Calculated properties

According to GGA-PBEsol, CsKAuSb (P21/m) has an average volume per atom of 36.3 Å3/atom. At the r2SCAN meta-GGA level, alpha-WC (+2.4% uniaxial strain along [0001]) shows an average volume per atom of 10.6 Å3/atom. Experiment gives unstrained WC (P-6m2) a volume of 10.38 Å³/atom (300 K, diffraction). According to HISS, Ga2AlPSb2 (P3m1) (+2% biaxial strain in the (10-10) plane) has an average volume per atom of 26.4 Å3/atom. At the DFT-LDA level, CdHg3Zn4Te8 (P3m1) shows an average volume per atom of 30.5 Å3/atom. At the r2SCAN meta-GGA level, BaCdH2O2F2 (Pm) shows an average volume per atom of 14.3 Å3/atom. At the sX-LDA level, stannite Cu2CdSiTe4 (I-42m) shows an average volume per atom of 27.5 Å3/atom. According to HSE06+D3, O (P3221) has an average volume per atom of 12.7 Å3/atom. According to DFT-LDA, Ga5P2AsBi2 (C2) has an average volume per atom of 24.0 Å3/atom.